Simulation summary

When tetragonal ordered KTa0.5Nb0.5S3 [No. 83] (P = 6 GPa) is calculated with RPBE+SOC, the calculated E_gap is 0.0 eV.

When cubic InV3N4 [No. 221] is calculated with DFT (PBEsol) (remark: not the ground state), the N(E) within ~0.2 eV of EF is 0.776 states/eV per atom, the spin polarization P close to the Fermi level is 60.86 % and the maximum atom-resolved spin moment is 0.959 Bohr magnetons.

We ran DFT (PBE) on tetragonal HfSiC2 [No. 115] and found that its cell volume per atom is 13 Å³/atom.

We ran DFT (r2SCAN) on tetragonal Mo2Ti2CN [No. 119] (P = 12 GPa) and found that its cell volume per atom is 12 Å³/atom.

We ran PBEsol+D3 on In2GaSb3 [I-4m2] and found that its compression modulus is 48 GPa.

We ran DFT (PBE) on cubic BiLi3 [No. 225] (-1.2% (001) biaxial strain) (remark: without LO-TO splitting) and found that its highest optical phonon frequency at Γ is 325 cm^-1.

We ran SCAN on monoclinic ordered Sn0.5Si2.5Ge2C [No. 8] (under uniaxial strain of +2.4% in the [100] direction) and found that its cell volume per atom is 18 Å³/atom.

When tetragonal TiPbO3 [No. 99] is calculated with DFT (PBE), the a is 3.837 Å, the lattice constant c is 4.752 Å, the density ρ is 7.193 g/cm^3, the mean nearest-neighbor separation is 1.990 Å, the shortest Pb–neighbor distance in the first coordination shell is 2.487 Å and the maximum first-shell Pb–neighbour separation r_max is 2.487 Å. When TiPbO3 (P4mm) is measured, a = 3.896 Å (perovskite cell, c/a 1.063) and the density is 7.9 g/cm³ (single crystal).

We ran PET-OMAD-S (machine-learned potential) on monoclinic ordered InP0.25Sb0.75 [No. 8] and found that its formation energy is -0.1 eV atom⁻¹.

We ran DFT (PBEsol) on hexagonal Zr3Sn3P5N3 [No. 174] and found that its cell volume per atom is 23 Å³/atom.

When anatase TiO2 [I41/amd] (+2% uniaxial strain along [110], other dimensions held) is calculated with GW (G0W0 from PBEsol), the calculated direct band gap is 3.955 eV. In the lab, unstrained TiO2 (anatase, I41/amd) shows a smallest direct gap of 3.5 eV.

When a freestanding sheet of MoTa4S10 is calculated with DFT (PBE), the electron work function is 5.9 eV.

When rhombohedral FeMnC2O6 [No. 148] is calculated with DFT (PBE), the magnetic moment per atom is 0.1 μ_B/atom.

When Pb4S3Se [R-3m] (-2.4% uniaxial strain along [0001], other dimensions held) is calculated with DFT (PBE), the lowest zone-centre optic mode frequency (negative when imaginary) is 36.20 cm^-1.

When hexagonal CrLaGe3 [No. 194] (-1.5% (10-10) biaxial strain) is calculated with DFT (PBEsol), the N(E) within ~0.2 eV of EF is 0.343 states/eV per atom, the spin polarization P close to the Fermi level is -50.25 %, the maximum atom-resolved spin moment is 1.268 Bohr magnetons, the strain energy per atom is 6.134 meV/atom and the average in-plane stress (σxx + σyy)/2 (tensile > 0) is -3.620 GPa. Experimentally, unstrained CrLaGe3 (P63/mmc) has an ordered moment of 1.22 μB (for Cr, by neutron diffraction).

We ran DFT (PBE) on tetragonal MnO2 [No. 102] (+3% (001) biaxial strain, out-of-plane dimension fixed) and found that its maximum atom-resolved spin moment is 2.292 Bohr magnetons, its strain energy per atom is 23.20 meV/atom and its average in-plane stress (σxx + σyy)/2 (tensile > 0) is 12.10 GPa. Measurements on unstrained MnO2 (rutile, P42/mnm) find an ordered moment of 2.34 μB (for Mn, neutron scattering).